Computed values

At the r2SCAN level, Ca1 Pt1 Si1 (Pnma, no. 62) shows a compression modulus of 110 GPa.

In experiments on Ca(OH)2 (P-3m1), the volume is 10.96 Å³/atom (diffraction). At the r2SCAN+rVV10 level, Ca(OH)₂ (calcium hydroxide) (P2₁/c, no. 14) shows a V/N of 9.3 Å3/atom.

According to PBEsol, the Fe1 Ge4 Sm2(001) surface (Amm2, no. 38) has an E_surf of 1.05 J m-2.

According to r2SCAN, F6 Li1 Rh1 Sr1 (P312, no. 149) has a density of 4.16 g/cc, an energy above the lowest-energy combination of other phases of 2 meV/atom and an E_coh of 4.51 eV per atom.

According to r2SCAN, As2 O1 Sr4 (I4/mmm, no. 139) has a density of 4.46 g/cc, an energy above the lowest-energy combination of other phases of -41 meV/atom and an E_coh of 4.10 eV per atom.

According to r2SCAN+rVV10, AgAl(SO4)2 (C2/m) has a density of 3.87 g/cc, an energy above the lowest-energy combination of other phases of 2 meV/atom and an E_coh of 4.74 eV per atom.

According to r2SCAN+U, F7 Li1 Mn2 (C2/c, no. 15) has a compression modulus of 46 GPa.

At the r2SCAN level, S3 Si1 Y4 (I4/mmm, no. 139) shows an excess of the DOS just below EF over the DOS just above EF of -9.1 % and a density of states on the low-DOS side of the Fermi energy of 0.29 per eV per atom.

At the r2SCAN+rVV10 level, ordered Mg₀.₂₅Hg₀.₂₅Cd₀.₅Se (I-42m, no. 121) shows a modulus of rigidity (G) of 15 GPa and an elastic modulus of 40 GPa.

According to r2SCAN, Cr1 Nb4 Si3 (I4/mcm, no. 140) has a compression modulus of 187 GPa.

At the r2SCAN level, Au7 Cs1 K2 (Amm2, no. 38) shows a theoretical band gap of 0.00 eV.

At the r2SCAN0 level, chalcopyrite magnesium silicon arsenide shows a magnetic moment of 0.00 Bohr magnetons per atom.